{"compound": "zinc-blende CoN", "method": "HISS", "remark": "without LO-TO splitting", "maximum zone-center phonon frequency (no LO-TO splitting) [cm-1]": 693}
{"compound": "Na2H2ClF3", "space_group": "Pm", "method": "DFT (r2SCAN)", "remark": "without LO-TO splitting", "maximum zone-center phonon frequency (no LO-TO splitting) [cm-1]": 2188}
{"compound": "Sb2S2Se", "space_group": "R-3m", "system": "-1.5% biaxial strain in the (0001) plane", "method": "DFT (LDA)", "remark": "doubtful: it relaxed to a cell whose proportions differ from the given one's by over 8%; without LO-TO splitting", "maximum zone-center phonon frequency (no LO-TO splitting) [cm-1]": 288}
{"compound": "Hf3ZrCN3", "space_group": "Pmm2", "method": "PET-OMAD-S (machine-learned potential)", "remark": "without LO-TO splitting", "maximum zone-center phonon frequency (no LO-TO splitting) [cm-1]": 625}
{"compound": "Rb2SrMgBi2", "space_group": "P-4m2", "system": "keeping the Cs2SrMgBi2 lattice", "method": "PBE0", "remark": "without LO-TO splitting", "maximum zone-center phonon frequency (no LO-TO splitting) [cm-1]": 174}
{"compound": "SrPtPb3", "space_group": "I4mm", "system": "P = 5 GPa", "method": "DFT-PBEsol", "remark": "without LO-TO splitting", "maximum zone-center phonon frequency (no LO-TO splitting) [cm-1]": 173}
{"compound": "1T-PdS2", "space_group": "P-3m1", "method": "r2SCAN+rVV10", "remark": "without LO-TO splitting", "maximum zone-center phonon frequency (no LO-TO splitting) [cm-1]": 328, "experiment": "PdS2 (Pbca): highest zone-centre phonon 482 cm⁻¹ (film, 10 nm, polarized Raman)"}
{"compound": "Y2ZrInO", "space_group": "P4/mmm", "method": "DFT-PBEsol", "remark": "without LO-TO splitting", "maximum zone-center phonon frequency (no LO-TO splitting) [cm-1]": 462}
{"compound": "Ca2Ni3", "space_group": "P-3m1", "method": "hybrid DFT (HSE06)", "remark": "without LO-TO splitting", "maximum zone-center phonon frequency (no LO-TO splitting) [cm-1]": 286}
{"compound": "RbMg4P2As", "space_group": "P4/mmm", "system": "+3.6% strain applied along the [100] axis", "method": "PET-OMat-S+D3(BJ) (machine-learned potential)", "remark": "without LO-TO splitting", "maximum zone-center phonon frequency (no LO-TO splitting) [cm-1]": 362}
{"compound": "TaMo6", "space_group": "R-3m", "system": "+2% (0001) biaxial strain, out-of-plane dimension fixed", "method": "DFT (r2SCAN)", "remark": "without LO-TO splitting", "maximum zone-center phonon frequency (no LO-TO splitting) [cm-1]": 225}
{"compound": "ordered TiMoSe2.5Te1.5", "space_group": "P3m1", "system": "under biaxial strain of +2% in the (0001) plane", "method": "rVV10", "remark": "without LO-TO splitting", "maximum zone-center phonon frequency (no LO-TO splitting) [cm-1]": 299}
{"compound": "PdTeSe4", "space_group": "C2/m", "method": "rVV10", "remark": "without LO-TO splitting", "maximum zone-center phonon frequency (no LO-TO splitting) [cm-1]": 212}
{"compound": "WN2", "space_group": "P-6m2", "method": "DFT (r2SCAN)", "remark": "without LO-TO splitting", "maximum zone-center phonon frequency (no LO-TO splitting) [cm-1]": 1083}
{"compound": "IrPdCuGa", "space_group": "F-43m", "system": "-2% biaxial strain in the (001) plane", "method": "SOGGA", "remark": "without LO-TO splitting", "maximum zone-center phonon frequency (no LO-TO splitting) [cm-1]": 234}
{"compound": "Mg2AgZn2Hg", "space_group": "C2/m", "method": "WC", "remark": "without LO-TO splitting", "maximum zone-center phonon frequency (no LO-TO splitting) [cm-1]": 304}